Calculated properties

In the lab, CrO2 (P42/mnm) shows a volume of 9.50 Å³/atom (diffraction).
Q: What does r²SCAN+U give for CrO2 (I-42d)?
A: The volume per atom is 16.8 Å³ per atom.

Q: What does r²SCAN+rVV10 give for Ga2Cu3Sb3 (P3)?
A: The volume per atom is 21.9 Å³ per atom.

Task: estimate the r²SCAN+rVV10 result for AgLaSb2O5 (P-1).
Answer: formation energy from the elements -1.86 eV atom⁻¹

Q: What does r²SCAN+D4 give for Bi2Sb2Se3 (R-3m)?
A: The formation energy from the elements is -0.31 eV atom⁻¹.